Calculated properties

## orthorhombic CoFeNiPt [Pmmm, orthorhombic], -1% biaxial strain in the (001) plane
PBEsol results
net magnetization: 1.4 μB/atom
measured: unstrained CoFeNiPt (alloy, Fm-3m): saturation moment per atom = 1.452 μB (50 K, isothermal magnetization)

## CdCl4Mn, 2D slab, +1% uniaxial strain in its plane, at right angles to a shortest lattice vector
PBEsol results
net magnetization: 0.8 μB/atom

## tetragonal O6PbRu2Sr [I-42m, tetragonal], -1% biaxial strain in the (110) plane
PBEsol results
net magnetization: 0.3 μB/atom

## cubic HgMgNaNd [F-43m, cubic], -1% uniaxial strain along [001]
PBEsol results
remark: not the ground state
net magnetization: 1.0 μB/atom

## tetragonal HgMnTe2 [P-4m2, tetragonal], -1.5% biaxial strain in the (001) plane
LDA results
net magnetization: 0.0 μB/atom

## orthorhombic Ba2Ni3O7Y [Pmmm, orthorhombic]
r2SCAN results
net magnetization: 0.4 μB/atom

## rhombohedral As2ScV [R-3m, rhombohedral], -0.8% biaxial strain in the (0001) plane
PBEsol results
net magnetization: 0.4 μB/atom

## Pd3Co3Si2Ge [Pm], +6.75% shear strain between [001] and [010]
PBEsol results
net magnetization: 0.2 μB/atom

## monoclinic ClCrO [P2/c, monoclinic]
rev-vdW-DF2 results
net magnetization: 0.0 μB/atom

## cubic NdO2 [Fm-3m, cubic], at 4 GPa
PBEsol+U results
net magnetization: 1.1 μB/atom

## monoclinic Co2PtRh [P2/m, monoclinic]
r2SCAN results
net magnetization: 1.2 μB/atom

## monoclinic F9NaPbV2 [C2/c, monoclinic]
r2SCAN results
net magnetization: 0.3 μB/atom

## tetragonal Ba2Ge2MnO8 [P4bm, tetragonal]
r2SCAN results
net magnetization: 0.2 μB/atom

## CoO [Cmc21]
PBEsol results
net magnetization: 0.0 μB/atom

## rhombohedral Ni3Pt [R-3m, rhombohedral], spins ferromagnetic
r2SCAN results
net magnetization: 0.7 μB/atom
measured: Ni0.75Pt0.25 (alloy): saturation moment per atom = 0.44 μB

## hexagonal Ga2MnO6Si [P-6m2, hexagonal], at 9 GPa
PBEsol results
net magnetization: 0.4 μB/atom